Simulation summary

Mn2CoAl in P4_2/mnm; r2SCAN meta-GGA; net magnetization 0.00 μB/atom [experimental value: Mn2CoAl (F-43m): saturation moment per atom 0.4875 μB (polycrystal, 5 K, SQUID)]
MgVN2 in P2_1/c; r2SCAN+rVV10; E_form -1.13 eV per atom
Mg2MnRuN4 in C2/m; r2SCAN meta-GGA; average volume per atom 9.4 A^3/atom
MgMnScO4 in Cm; r2SCAN+U; ρ_calc 3.95 g/cm³; formation energy ΔEcp relative to the most competing phases 61 meV/atom
CuAs2 in P2_1/c; r2SCAN meta-GGA; calculated smallest valence-to-conduction band separation at the same k-point 0.77 eV; calculated E_gap with SO coupling 0.63 eV
Nb2VO5 in Pca21; r2SCAN+U; largest local moment 2.14 Bohr magnetons; magnetic polarization J 0.00 T; E(lowest non-FM order) − E(FM) -41 meV per magnetic atom
La3CoC3 in P4/mmm; DFT (PBEsol); average volume per atom 18.6 A^3/atom
Fe2GaCrO6 in Cm; r2SCAN+U; ρ_calc 5.05 g/cm³